First-principles data

| Formula | Symmetry | Method | Remark | Cell volume per atom [Å3/atom] | experiment |
|---|---|---|---|---|---|
| CdSbO₂Cl | P2₁/m, #11 | DFT (PBEsol) | - | 18 | - |
| CaPd2Sn | Pmmn | PET-MAD-S 1.6 (machine-learned potential) | - | 21 | - |
| NbCuSn | Pnma, #62 | DFT (PBEsol) | - | 17 | - |
| FeNi₂ | I4/mmm, #139 | EAM (force field) | - | 10 | - |
| GdAgSi | P-62m | SevenNet-0 (machine-learned potential) | - | 21 | - |
| HfZr₃GaSi | C2, #5 | r2SCAN meta-GGA | - | 20 | - |
| PtAu | P4/mmm | EAM (force field) | - | 17 | - |
| Rb₄KF₅ | I4/mmm, #139 | r2SCAN meta-GGA | - | 22 | - |
| Au3Sn2Bi | P21/m | DFT (PBEsol) | - | 23 | - |
| MgAg₂Zn | P4/mmm, #123 | r2SCAN meta-GGA | - | 17 | MgAg2Zn (Fm-3m): volume = 16.78 Å³/atom (diffraction) |
| Sr2NiH5 | I4mm | DFT (PBEsol) | - | 12 | - |
| MgHgZn₂SeS₃ | Cm, #8 | DFT (PBEsol) | - | 22 | - |
| Pt₂ZnGa₂ | P4/mbm, #127 | r2SCAN meta-GGA | - | 16 | - |
| NaLi₂AgI₄ | Aem2, #39 | PET-MAD-S 1.6 (machine-learned potential) | - | 36 | - |
| Fe₂BiSbO₈ | Immm, #71 | PET-OMat-S (machine-learned potential) | not the ground state | 12 | - |
| InGa₄PN₃Sb | Cm, #8 | DFT (PBEsol) | - | 16 | - |